DFT results

MS1 gives wurtzite AlN in P63mc a volume of 10 Å³ per atom. In the lab, it shows a volume of 10.43 Å³/atom (diffraction).
hybrid DFT (HSE06) predicts that tetragonal dihafnium silicide in I4/mcm, tetragonal (-1.2% biaxial strain in the (001) plane) has a density of states within about 0.2 eV of the Fermi level of 0.339 states/eV per atom, an energy relative to the unstrained cell of 4.996 meV/atom and a mean in-plane stress, positive in tension of -3.647 GPa.
DFT (PBEsol) gives monoclinic ZnPt2Si2 in C2/m, monoclinic a bulk modulus of 161 GPa.
DFT (PBEsol) gives PdInSn in F-43m a density of states within about 0.2 eV of the Fermi level of 0.351 states/eV per atom, a mean Fermi velocity of 10.44 10⁵ m/s, a shear modulus (Hill average) of 28.88 GPa, a Young's modulus (Hill average) of 78.28 GPa, an elastic constant C11 of 126.4 GPa and an elastic constant C12 of 72.25 GPa.